* Ga4GeSb2Se (I-42m): r2SCAN+rVV10 formation energy -0.25 eV per atom
* CaAl₂C₂ (P6₃/mmc): r²SCAN magnetic moment per atom 0.00 μB/atom
* BeGeN2 (P41212): r²SCAN theoretical band gap 4.04 eV [experimental value: BeGeN2 (Pmc21): band gap 4.9 eV (powder, diffuse reflectance)]
* MgCu₄Sn (F4̄3m): a learned potential, quasi-harmonic to first order, on a structure that the potential relaxed and DFT didn't direction-averaged linear CTE at room temperature (MLIP) 17.2 ppm/K, MLIP-predicted mean CLTE, 300 K to 1000 K 17.8 ppm/K, Grüneisen parameter γ at room temperature (MLIP) 2.01, thermal pressure coefficient at room temperature from a machine-learning potential 5.50 MPa/K, MLIP-predicted coefficient of thermal expansion α_a at room temperature 17.2 ppm/K, α_b (300 K, MLIP) 17.2 ppm/K
* Sc₃AlTa₄O₁₆ (100) (P1̄): r²SCAN specific surface energy 1.13 J/m^2
* Cu3SeS2 (Imm2): r²SCAN magnetic moment per atom 0.00 μB/atom
* MgB₂Se₄ (I4̄): r2SCAN+rVV10 mass density 4.42 g/cc, decomposition energy (negative if stable) 59 meV per atom, crystal binding energy relative to isolated atoms 4.11 eV per atom
* NF3 (R3m), (10-11) surface: r2SCAN+rVV10 specific surface energy 0.08 J/m^2
* HfAl2Ge (I4/mmm): r²SCAN mean atomic volume 16.9 Å³ per atom
* Ba₃Ta₆Si₄O₂₆ (P6̄2m), temperature: 300: Boltzmann equation in the hybrid HSE06 average lattice thermal conductivity at room temperature from the Boltzmann transport equation (HSE06) 3.13 W/m-K, average phonon linewidth-to-frequency ratio at room temperature from the Boltzmann transport equation with HSE06 2.49 %, fractional contribution of the wave-like channel to κ_ph at room temperature (BTE, HSE06 force constants) 18.16 %
* monoclinic TiO (010): PBEsol specific surface energy 1.35 J/m^2
* BaRu2O6 (P-31m): HSE06 theoretical direct band gap 2.28 eV, theoretical band gap in the presence of spin-orbit coupling 2.24 eV
* delafossite CuAlO2 (R-3m), temperature: 300, grain: 20: r²SCAN c-axis phonon thermal conductivity κ_ph at room temperature (Boltzmann transport equation, r²SCAN meta-GGA) 73.94 W/m-K [experimental value: thermal conductivity 3.5 W/(m K) (delafossite, 298 K)]
* Li₂MgCrRe₂B₆P₁₂ (Cm): r²SCAN magnetic moment per atom 0.00 μB/atom
* LaTe (P-6m2), wavelength: 633, thickness: 10: PBEsol CIELAB a* -4, CIE 1976 colour parameter b* -10, C*_ab 11, solar absorption efficiency of a flat surface 65 %, T_vis (daylight, 10 nm thick film) 65 %, width of the energy window where the principal components of Re ε differ in sign 0.00 eV
* SrN₂ (I4/mmm): r2SCAN, quasi-harmonic to first order mean linear thermal expansion coefficient at room temperature from r2SCAN 17.9 ppm/K, r²SCAN mean coefficient of linear thermal expansion (CLTE) between 300 and 1000 K 19.0 ppm/K, average Grüneisen parameter at room temperature (r2SCAN) 1.71, r2SCAN thermal pressure coefficient at room temperature 3.69 MPa/K